{"formula": "GaCdAgSe3", "sg": "C2221", "xc": "DFT-r2SCAN", "atomic volume [Å³/atom]": 26.1}
{"formula": "ZnCa", "sg": "Cmcm", "xc": "r2SCAN+rVV10", "atomic volume [Å³/atom]": 25.8}
{"formula": "GaCaLiN2", "sg": "P21/c", "xc": "DFT-r2SCAN", "atomic volume [Å³/atom]": 11.7}
{"formula": "PdNiNa4P4", "sg": "C2/m", "xc": "DFT-r2SCAN", "atomic volume [Å³/atom]": 20.2}
{"formula": "TiVO4", "sg": "Pmc21", "xc": "r2SCAN+U", "atomic volume [Å³/atom]": 11.1}
{"formula": "CoS", "sg": "P63mc", "xc": "DFT-r2SCAN", "atomic volume [Å³/atom]": 17.9, "experiment": "CoS (P63/mmc): volume 12.66 Å³/atom (diffraction)"}
{"formula": "Cr2OsN4", "sg": "Fd-3m", "xc": "DFT-r2SCAN", "atomic volume [Å³/atom]": 10.3}
{"formula": "Sr2MgAs2", "sg": "Cmc21", "xc": "r2SCAN+rVV10", "atomic volume [Å³/atom]": 28.5}
{"formula": "PbIF", "sg": "P4/nmm", "xc": "DFT-r2SCAN", "atomic volume [Å³/atom]": 27.7, "experiment": "volume 26.33 Å³/atom (293 K, diffraction)"}
{"formula": "Al2La2I", "sg": "P63/mmc", "xc": "DFT-r2SCAN", "atomic volume [Å³/atom]": 29.8, "experiment": "volume 29.14 Å³/atom (diffraction)"}
{"formula": "SrLi2Te2", "sg": "P-3m1", "xc": "r2SCAN+rVV10", "atomic volume [Å³/atom]": 28.5}
{"formula": "ZrB2", "sg": "Cmmm", "case": "without spin polarization", "xc": "DFT-PBE", "atomic volume [Å³/atom]": 10.3, "experiment": "ZrB2 (P6/mmm): volume 10.18 Å³/atom (diffraction)"}
{"formula": "AlO2H", "sg": "R3m", "case": "without spin polarization", "xc": "DFT-PBE", "atomic volume [Å³/atom]": 8.1, "experiment": "AlO2H (Pnma): volume 7.37 Å³/atom (diffraction)"}
{"formula": "CuCs2O2", "sg": "Ibam", "xc": "DFT-r2SCAN", "atomic volume [Å³/atom]": 23.0, "experiment": "CuCs2O2 (I4/mmm): volume 23.03 Å³/atom (diffraction)"}
{"formula": "Mo2CrO6", "sg": "P21/c", "xc": "DFT-PBE", "atomic volume [Å³/atom]": 10.8}
{"formula": "Mg(ClO2)2·6H2O", "sg": "P42/nmc", "xc": "r2SCAN+rVV10", "atomic volume [Å³/atom]": 10.6}
{"formula": "Bi2CsBr7", "sg": "Pnma", "xc": "HSEsol", "atomic volume [Å³/atom]": 35.6}
{"formula": "EuBaSi4", "sg": "P-3m1", "xc": "DFT-r2SCAN", "atomic volume [Å³/atom]": 23.2}
{"formula": "Fe4K13O17", "sg": "I4", "xc": "r2SCAN+U", "atomic volume [Å³/atom]": 17.8}
{"formula": "Sn3Mg5Li", "sg": "Imm2", "xc": "DFT-PBE", "atomic volume [Å³/atom]": 26.1}
{"formula": "PtPoO4", "sg": "C2/c", "xc": "r2SCAN+rVV10", "atomic volume [Å³/atom]": 11.8}
{"formula": "MgLiFrI4", "sg": "P4/nbm", "xc": "DFT-r2SCAN", "atomic volume [Å³/atom]": 46.7}
{"formula": "ReHfSr2O6", "sg": "Pmc21", "xc": "DFT-r2SCAN", "atomic volume [Å³/atom]": 13.1}
{"formula": "AlMn2B2 MAB phase", "case": "without spin polarization", "xc": "DFT-r2SCAN", "atomic volume [Å³/atom]": 8.8, "experiment": "AlMn2B2 (Cmmm): volume 9.35 Å³/atom (diffraction)"}